At the r²SCAN level, TiMo4 (#166) (under 6 GPa) shows an atomic volume of 16 Å³ per atom.
According to PET-OMAD-S (machine-learned potential), Cd3Zn3S4Se2 (#156) has an atomic volume of 23 Å³ per atom.
At the PET-OMat-S+D3(BJ) (machine-learned potential) level, Ag3AsSe3 (#161) (remark: doubtful: it relaxed to a cell whose proportions differ from the given one's by over 8%) shows an atomic volume of 22 Å³ per atom. As measured, it has a volume of 23.06 Å³/atom (diffraction).
At the SevenNet-l3i5+D3(BJ) (machine-learned potential) level, CdZnS2 (#156) (uniaxial strain ∥ [0001]: +1%) shows an atomic volume of 22 Å³ per atom.